Simulation summary

According to r²SCAN, Sr7Si21N32 [No. 6] has an atomic volume of 12.1 Å3/atom.
According to r2SCAN+rVV10, Ba3Pb2(BO3)3Br [No. 20] has an atomic volume of 16.6 Å3/atom.
According to r2SCAN+rVV10, MgAl2Te4 [No. 121] has an atomic volume of 31.9 Å3/atom.
According to HSEsol, Mg11Hg4SnTe16 [No. 121] has an atomic volume of 33.9 Å3/atom.
At the r²SCAN level, HfTaSnB3 [No. 63] shows an atomic volume of 13.0 Å3/atom.
At the r²SCAN level, ScHfTi2N4 [C2/m] shows an atomic volume of 10.5 Å3/atom.
According to r²SCAN, CaIrO3 (calcium iridate) [No. 148] has an atomic volume of 12.6 Å3/atom. When CaIrO3 (Cmcm) is measured, the volume is 11.30 Å³/atom (100 K, diffraction).
According to r²SCAN, Ni3Be2 [No. 123] has an atomic volume of 9.0 Å3/atom.
At the r2SCANh level, Ag24PoS7Br8 [No. 2] shows an atomic volume of 23.3 Å3/atom.
At the r²SCAN level, CoNi4BiSb4 [Cmcm] shows an atomic volume of 17.5 Å3/atom.
At the r²SCAN level, Al8CO4N4 [No. 143] shows an atomic volume of 11.1 Å3/atom.
According to r²SCAN, Sc8C5 [No. 12] has an atomic volume of 16.3 Å3/atom.